compound	space group	system	theory	remark	result	experiment
carbon ditelluride (CTe2)	Pa-3	-	DFT-LDA	-	volume 30.6 Å³ per atom	-
TaTiMn	Imma	on the lattice of TaVMn	r²SCAN	-	calculated band gap 0.00 eV	-
Pb3Zn2S5	R3m	-	DFT-LDA	doubtful: it includes the strain energy of another functional's geometry	formation energy -0.63 eV per atom	-
BPH5Br	Cmc21	-	DFT-LDA	doubtful	hole mass (harmonic mean over directions) 2.981 m_e	-
LaYH2I4	C2/m	on the lattice of LaScH2I4	rVV10	doubtful: the result may have an error that comes from the set-up or the analysis	hole mass (harmonic mean over directions) 2.593 m_e	-
Nb2WMo6	C2/m	-	SevenNet-l3i5 (machine-learned potential)	-	bulk modulus 250 GPa	-
BaSr2ZnSb2O	I4mm	-	MACE-MPA-0 (machine-learned potential)	-	lowest optical phonon at the zone centre (negative if imaginary) -68.32 cm⁻¹	-
MgZnGe	P63/mmc	-	r²SCAN	-	bulk modulus 62 GPa	-
sulfur dioxide (SO2)	P42/mbc	-	HSE06+D3(BJ)	-	onset of strong absorption (10 per μm) 6.233 eV; reflectance at 589 nm 8.266 %; refractive index at 589 nm 1.807; extinction coefficient at 589 nm 0.000; refractive index at 193 nm 2.531; extinction coefficient at 193 nm 0.294	SO2 (Aea2): refractive index = 1.48 (film, at 670 nm, 85 K, two-angle laser interferometry)
C6H9AlF3NO	P21/c	-	optPBE-vdW	-	formation energy -0.86 eV per atom	-
HfSc3Ru6Ni2	R3m	-	BLYP	doubtful: it includes the strain energy of another functional's geometry	formation energy -0.45 eV per atom	-
BaCuGa3	I4mm	+0.8% biaxial strain in the (001) plane	PET-OMat-S (machine-learned potential)	-	volume 22.2 Å³ per atom	-
CoTi2S4	C2/m	at 2 GPa	GGA-PBEsol	-	lattice constant a 12.22 Å; lattice constant b 3.296 Å; lattice constant c 5.673 Å; density 4.607 g/cm³; mean distance to the nearest neighbour 2.295 Å	CoTi2S4 (C2/m): b = 3.404 Å (neutron powder diffraction, on the paper's own axes)
niobium diphosphide (NbP2)	C2/m	-	N12	-	volume 15.1 Å³ per atom	-
GeBi2Te4	R-3m	-	mBJ	-	hole mass (harmonic mean over directions) 0.186 m_e	-
BaBi2Al2O7	R32	-	r²SCAN	-	mean electron effective mass 0.86 electron masses	-